Computed values

| Compound | Symmetry | measured | Functional | Remark | Result |
|---|---|---|---|---|---|
| Sr2LaFeO6 | #225 | - | vdW-DF2 | not the ground state | frequency of the lowest Γ-point optical mode (negative values denote imaginary frequencies) -166.5 1/cm |
| LaSeS | Cm | - | PET-OMat-S (machine-learned potential) | - | compression modulus 43 GPa |
| WC-type molybdenum phosphide | - | highest zone-centre phonon 409 cm⁻¹ (single crystal, Raman at room temperature) | DFT-LDA | without LO-TO splitting | highest Γ-point phonon frequency 416 1/cm |
| PbHgS2 | #38 | - | WC | - | calculated energy gap 0.00 eV |